Computed values

LaZnSi (P$\bar{6}$m2, #187), (0001) biaxial strain, ε = +3%
functional: PET-OMAD-S (machine-learned potential)
mean atomic volume: 22.2 Å3/atom

Ti$_{3}$Pt$_{4}$ (I4/mmm, #139), [100] axis strained uniaxially by +1.6%
functional: MEAM (force field)
mean atomic volume: 15.8 Å3/atom

RbBrF$_{2}$ (R$\bar{3}$m, #166), (0001) biaxial strain, ε = -2.25%
functional: HISS
mean atomic volume: 26.8 Å3/atom

NbO-type tungsten mononitride, (001) biaxial strain, ε = +2%
functional: LAK
mean atomic volume: 12.2 Å3/atom
measured: unstrained WN (P-6m2): volume = 10.23 Å³/atom (diffraction)

BaTiP$_{2}$S$_{8}$ (P$\bar{3}$, #147), (0001) biaxial strain, ε = +1.5%
functional: PET-OMat-S+D3(BJ) (machine-learned potential)
mean atomic volume: 21.4 Å3/atom

Ca$_{4}$ZnAg (I422, #97)
functional: r2SCAN
mean atomic volume: 31.1 Å3/atom

NaMnSb (P4/nmm, #129)
functional: MACE-MPA-0 (machine-learned potential)
remark: not the ground state
mean atomic volume: 26.5 Å3/atom

Cd$_{2}$SSe (I4$_{1}$/amd, #141), (001) biaxial strain, ε = +1.5%
functional: r2SCAN
mean atomic volume: 22.0 Å3/atom

SiC2P4 (Pn-3m)
functional: PET-MAD-S 1.6 (machine-learned potential)
mean atomic volume: 50.1 Å3/atom

Ag$_{2}$CdGeTe$_{3}$Se (Cm, #8)
functional: MACE-MPA-0 (machine-learned potential)
mean atomic volume: 31.9 Å3/atom

Ti3Zn (Pm-3n)
functional: HISS
mean atomic volume: 16.0 Å3/atom

AlBN$_{2}$ (Pmn2$_{1}$, #31), under 12 GPa pressure
functional: PET-OMat-S (machine-learned potential)
mean atomic volume: 7.8 Å3/atom

Sc$_{4}$IrPd$_{3}$ (P4/mmm, #123)
functional: MACE-MPA-0 (machine-learned potential)
mean atomic volume: 17.8 Å3/atom

In$_{3}$GaP$_{4}$ (Pm, #6)
functional: PBEsol
mean atomic volume: 24.0 Å3/atom

K$_{3}$InBr$_{4}$ (I4/mmm, #139)
functional: r2SCAN
mean atomic volume: 36.2 Å3/atom

BaAgP (P6$_{3}$/mmc, #194)
functional: SCAN+rVV10
mean atomic volume: 25.6 Å3/atom
measured: volume = 25.76 Å³/atom (diffraction)

LaZrSi$_{3}$ (P6$_{3}$/mmc, #194)
functional: r2SCAN
mean atomic volume: 21.2 Å3/atom

Ru$_{3}$Si$_{2}$ (P$\bar{3}$m1, #164)
functional: MS-PBEl
mean atomic volume: 13.8 Å3/atom

alpha-mercury(II) sulfide, (11$\bar{2}$0) biaxial strain, ε = -1.6%
functional: r²SCAN+D3(BJ)
mean atomic volume: 23.6 Å3/atom
measured: unstrained HgS (P3221): volume = 23.55 Å³/atom (diffraction)

Ga$_{4}$AlN$_{4}$As (I$\bar{4}$m2, #119), under 5 GPa pressure
functional: HSE06
mean atomic volume: 12.6 Å3/atom

In$_{4}$Se$_{5}$S (Cm, #8), [010] axis strained uniaxially by +2.4%
functional: PET-OMat-S+D3(BJ) (machine-learned potential)
mean atomic volume: 25.2 Å3/atom

CoGeSi (F$\bar{4}$3m, #216)
functional: r²SCAN+rVV10
mean atomic volume: 13.4 Å3/atom

Cd4BeSeTe4 (R3m)
functional: HSE06
mean atomic volume: 31.4 Å3/atom

TiZr$_{4}$ (I4/m, #87)
functional: PBEsol
mean atomic volume: 21.1 Å3/atom

CdZn$_{3}$Se$_{4}$ (P$\bar{4}$m2, #115)
functional: TM
mean atomic volume: 23.9 Å3/atom

Ag$_{4}$InSn (Amm2, #38)
functional: PBEsol
mean atomic volume: 18.7 Å3/atom

LaTiN2 (P4/mmm)
functional: r²SCAN+SOC
mean atomic volume: 14.5 Å3/atom

NbMo$_{2}$Si$_{6}$ (C222, #21), (001) biaxial strain, ε = -2%
functional: r2SCAN
mean atomic volume: 13.3 Å3/atom

K$_{2}$PbBr$_{4}$ (C2/m, #12)
functional: PBEsol
mean atomic volume: 35.1 Å3/atom

Ti$_{5}$Ga (Cmmm, #65), [001] axis strained uniaxially by +3%
functional: SevenNet-0 (machine-learned potential)
remark: doubtful: it relaxed to a cell whose proportions differ from the given one's by over 8%
mean atomic volume: 16.7 Å3/atom

Y$_{4}$Au$_{3}$Li (P4/mmm, #123), (001) biaxial strain, ε = +2.4%
functional: LDA
mean atomic volume: 22.8 Å3/atom

YNi$_{3}$Cu$_{2}$ (P6/mmm, #191), (0001) biaxial strain, ε = -0.75%
functional: r²SCAN+rVV10
mean atomic volume: 13.4 Å3/atom